Computed values

According to vdW-DF-cx, a neutral Ge vacancy in β-Ge3N4 in P63/m (28-atom cell) has a calculated largest gap near EF of 1.228 eV and a calculated occupied-unoccupied gap of 0.000 eV. At the PBE level, B2NP in #8 shows a calculated largest gap near EF of 0.631 eV and a calculated occupied-unoccupied gap of 0.631 eV. At the r2SCAN+D3(BJ)-ATM level, a neutral aluminum vacancy in AlGaN2 in #166 (supercell size: 52 atoms) shows a calculated largest gap near EF of 3.364 eV and a calculated occupied-unoccupied gap of 0.000 eV. According to PBE0@PBE, a neutral selenium vacancy in WMoS3Se in #156 (supercell size: 24 atoms) has a calculated largest gap near EF of 1.690 eV and a calculated occupied-unoccupied gap of 1.690 eV. According to PBEsol, Bi substituting for Te in rock-salt PbTe in Fm-3m (1 in 16) has a calculated largest gap near EF of 0.402 eV and a calculated occupied-unoccupied gap of 0.000 eV. Measurements on undoped PbTe (Fm-3m) find a band gap of 0.29 eV (powder, diffuse reflectance). According to PW91, neutral interstitial tin in SnO2 in #61 (supercell size: 48 atoms) has a calculated largest gap near EF of 0.669 eV and a calculated occupied-unoccupied gap of 0.421 eV. Experiment gives undoped SnO2 (phase not stated) a band gap of 3.6 eV (bulk, approximate). According to HSE06@PBE, GaAl5N6 in #157 has a calculated largest gap near EF of 5.176 eV and a calculated occupied-unoccupied gap of 5.176 eV. According to PW91, S substituting for Br in AgNaBr2 in R-3m (1 in 14) has a calculated largest gap near EF of 2.155 eV and a calculated occupied-unoccupied gap of 0.000 eV. At the LDA level, InAlO3 in #161 shows a calculated largest gap near EF of 2.183 eV and a calculated occupied-unoccupied gap of 2.183 eV. At the HSE06@PBE level, neutral antisite strontium on the barium sublattice in BaSrF4 in #166 (supercell size: 24 atoms) shows a calculated largest gap near EF of 8.421 eV and a calculated occupied-unoccupied gap of 8.421 eV. According to HSE06, CdAs2O6 in P-31m has a calculated largest gap near EF of 3.951 eV and a calculated occupied-unoccupied gap of 3.951 eV. According to HSE06@PBE, a neutral Si interstitial in GeSi2N4 in I-42d (28-atom cell) (remark: doubtful) has a calculated largest gap near EF of 1.505 eV.